Simulation summary

Crystal	Space group	Case	observed	Method	Remark	Result
WTa<sub>4</sub>	R-3m, #166	-	-	r²SCAN	-	density 17.19 g/cm³; mean distance to the nearest neighbour 2.789 Å; lattice constant a 4.627 Å; lattice constant c 14.18 Å; mean distance from the Ta site to its 14 nearest neighbours 3.023 Å
ZrSc<sub>4</sub>N<sub>4</sub>	I4/m, #87	-	-	OFR2	-	density of states within about 0.2 eV of the Fermi level 0.325 states/eV per atom
ordered Cd<sub>0.6</sub>Hg<sub>0.4</sub>Te	R3m, #160	-	-	r²SCAN	without LO-TO splitting	top optical phonon 154 cm⁻¹
SiO2	Pnma	-	SiO2 (alpha, P3121): formation enthalpy = -910.94 kJ/mol (298 K)	optB88-vdW	doubtful: it includes the strain energy of another functional's geometry	energy of formation -2.80 eV per atom
GaHg<sub>2</sub>CuTe<sub>2</sub>S<sub>2</sub>	C2, #5	-	-	LDA	-	volume 25.2 Å³ per atom
In<sub>2</sub>Ag<sub>2</sub>MgSr	P-3m1, #164	-	-	r2SCAN+SOC	-	volume 24.8 Å³ per atom
BeAg2SnSe4	I-4	-	-	r²SCAN	-	energy of formation -0.45 eV per atom
SnAg<sub>2</sub>Sb<sub>2</sub>	R-3m, #166	-	-	HSE06	doubtful: it includes the strain energy of another functional's geometry	energy of formation 0.18 eV per atom
CsHSe	Pm, #6	-	-	r2SCAN+rVV10	-	lowest optical phonon at the zone centre (negative if imaginary) 43.73 cm⁻¹
NiPdCaP<sub>2</sub>	I-4m2, #119	-	-	PBEsol	-	energy of formation -0.89 eV per atom
YTeH	P-6m2, #187	-2.4% axial strain in the [0001] direction	-	r²SCAN	-	energy relative to the unstrained cell 5.002 meV/atom; uniaxial stress, positive in tension -3.341 GPa
TaVCN	P-3m1	-	-	PBEsol	-	bulk modulus 316 GPa
chalcopyrite magnesium silicon arsenide	-	-	optical gap = 1.83 eV (at an unstated temperature)	DD-RSH-CAM	-	calculated smallest direct gap 1.860 eV
PtTa	P4/mmm, #123	-	-	PET-OMAD-S (machine-learned potential)	-	volume 15.9 Å³ per atom
ScAgIn	Pm	-	-	HISS	-	volume 21.1 Å³ per atom
Cu<sub>6</sub>ZnSi	P-6m2, #187	-	-	PBEsol	-	lowest optical phonon at the zone centre (negative if imaginary) 95.55 cm⁻¹; resistivity from phonons at 300 K (in the basal plane) 7.878 μΩ cm; resistivity from phonons at 300 K (along c) 4.812 μΩ cm; electron-phonon coupling constant λ 0.272; electrons' mean free path at 300 K 15.06 nm